With PET-OMAD-S (machine-learned potential), we obtain for MgZnO2 in P3m1 an average volume per atom of 11.9 Å^3/atom.
With PET-OMat-S (machine-learned potential), we obtain for InGaN2 in P3m1 (P3m1 configuration, 38% heteroatomic pairs) an average volume per atom of 13.9 Å^3/atom.
Calculations on Cd2Zn3S5 in R3m with PBEsol yield an average volume per atom of 21.4 Å^3/atom.
With LAK, we obtain for Fe3C2Ge in P63/mmc (remark: doubtful) an average volume per atom of 10.3 Å^3/atom.
Calculations on VNCl in Cmmm (at p = 6 GPa) with PET-OMat-S (machine-learned potential) yield an average volume per atom of 13.1 Å^3/atom.
Calculations on Sb2Se2Te in R3m ((0001) plane strained biaxially by -1.5%) with PBE+D3(BJ) yield an average volume per atom of 27.5 Å^3/atom. Experimentally, unstrained Sb2Se2Te (R3m) has a volume of 28.79 Å³/atom (diffraction).
With rev-vdW-DF2, we obtain for Si6C5Ge in P3m1 (at p = 3 GPa) an average volume per atom of 12.0 Å^3/atom.
Calculations on cubic GaAs ((001) plane strained biaxially by +3%) with r²SCAN yield an average volume per atom of 23.5 Å^3/atom. In the lab, unstrained GaAs (F-43m) shows a volume of 22.59 Å³/atom (diffraction).